| Compound | Symmetry | Case | Theory | Remark | Result | lab value |
|---|---|---|---|---|---|---|
| MgCN2 | R-3m | +2% biaxial strain in the (11-20) plane | r²SCAN | - | calculated lowest direct bandgap 5.059 eV | - |
| Al4NPAs2 | P-4m2 | - | HSE06 | - | calculated lowest direct bandgap 1.460 eV | - |
| HfAg2BaSe3S | P1 | - | PBEsol | - | calculated lowest direct bandgap 1.349 eV | - |
| ZrHf2Ba3O9 | P-3m1 | - | HSE06 | - | calculated lowest direct bandgap 5.202 eV | - |
| In2AgS3I | Cm | - | HSE06 | - | calculated lowest direct bandgap 1.803 eV | - |
| BeS | P63/mmc | - | HSE03 | - | calculated lowest direct bandgap 4.258 eV | - |
| Hg3Mg3Se5Te | P3m1 | - | PBEsol+SOC | doubtful: the gap is so narrow that the bands may be crossed or inverted | calculated lowest direct bandgap 0.160 eV | - |
| Sr2SCl2 | P-3m1 | - | CAM-B3LYP | - | calculated lowest direct bandgap 8.107 eV | - |
| Sn2ZrS6 | C2/m | - | HSE06+D3(BJ) | - | calculated lowest direct bandgap 1.739 eV; direction-averaged hole mass mh (harmonic mean) 0.544 m_0 | - |
| BaS3 | Aea2 | +2.4% uniaxial strain along [010] | HSE06 | - | calculated lowest direct bandgap 2.203 eV | BaS3 (P-421m): optical gap = 2.6 eV (give or take 0.1, at room temperature, from a Tauc plot of transmittance, on a polycrystalline film) |
| wurtzite AlSb | - | -1.5% biaxial strain in the (0001) plane | HSE06 | - | calculated lowest direct bandgap 1.828 eV | unstrained AlSb (phase not stated): smallest direct gap = 2.3 eV (0 K, at zone centre) |
| wurtzite BeTe | - | +2.4% biaxial strain in the (0001) plane, other dimensions held | HSE06 | - | calculated lowest direct bandgap 3.254 eV | unstrained BeTe (F-43m): smallest direct gap = 4.1 eV (298 K) |
| SrBi2O4 | R-3m | +1.5% uniaxial strain along [11-20] | PBEsol+D3(BJ) | - | calculated lowest direct bandgap 2.492 eV | - |
| Sn4HfS10 | C2/m | - | GW (G₀W₀@r2SCAN) | - | calculated lowest direct bandgap 2.290 eV | - |
| Cu2ZnSnS4 | I-4 | +3% uniaxial strain along [001] | PBEsol | doubtful: the gap is so narrow that the bands may be crossed or inverted | calculated lowest direct bandgap 0.092 eV | - |
| ordered Mg0.25Cd0.75S0.75Se0.25 | P3m1 | +2.4% biaxial strain in the (0001) plane, other dimensions held | TASK | - | calculated lowest direct bandgap 2.564 eV | - |
| InAl4As4P | R3m | - | HSE06 | - | calculated lowest direct bandgap 1.909 eV | - |
| cubic ZrO2 | - | - | PBEsol | - | calculated lowest direct bandgap 3.763 eV | ZrO2 (monoclinic, P21/c): smallest direct gap = 5.3 eV (electron energy loss spectroscopy) |
| CdRb2GeS4 | I-4 | - | DD-RSH-CAM | - | calculated lowest direct bandgap 4.183 eV | - |
| LaYO3 | P-3m1 | +2% uniaxial strain along [0001] | SCAN | - | calculated lowest direct bandgap 4.496 eV | - |
| Al2O3 | Cmc21 | +2% biaxial strain in the (001) plane | HSE06 | - | calculated lowest direct bandgap 5.832 eV | unstrained Al2O3 (α, R-3c): band gap = 8.8 eV (300 K) |
| CdBaAsH | P4/nmm | on the lattice of BaMgAsH | HSE06 | - | calculated lowest direct bandgap 1.550 eV | - |
| CaCl2-type GeO2 | - | at 4.5 GPa | HSE06 | - | calculated lowest direct bandgap 4.055 eV | GeO2 (rutile, P42/mnm) at ambient pressure: band gap = 4.68 eV |
| PtZrGe | F-43m | -1.5% biaxial strain in the (001) plane | DD-r2SCANH | - | calculated lowest direct bandgap 2.381 eV | - |
| Ba4SbTe2I | I4/mmm | - | PBEsol | - | calculated lowest direct bandgap 0.529 eV | - |
| Bi2BaO4 | C2/m | at 4.5 GPa | r2SCAN+D3(BJ) | - | calculated lowest direct bandgap 2.951 eV | - |
| tetradymite (Bi2Te2S) | - | - | DD-r2SCANH | - | calculated lowest direct bandgap 0.762 eV | band gap = 0.22 eV (polycrystal, from the Seebeck coefficient against temperature) |
| In3Al3P5N | P3m1 | - | HSE06 | - | calculated lowest direct bandgap 0.442 eV | - |
| Ag2MgGeTe4 | I-4 | - | HSE06 | - | calculated lowest direct bandgap 1.154 eV; direction-averaged hole mass mh (harmonic mean) 0.264 m_0 | - |
| Cs3Cl2I | P-3m1 | - | HSE06 | - | calculated lowest direct bandgap 4.886 eV | - |
| CaTeO4 | P2/c | on the lattice of CaWO4 | DD-PBE0+SOC | - | calculated lowest direct bandgap 5.048 eV | - |
| ordered Mg0.25Cd0.25Hg0.5S | I-42m | on the lattice of MgCdHg2Se4 | r2SCAN+SOC | - | calculated lowest direct bandgap 0.818 eV | - |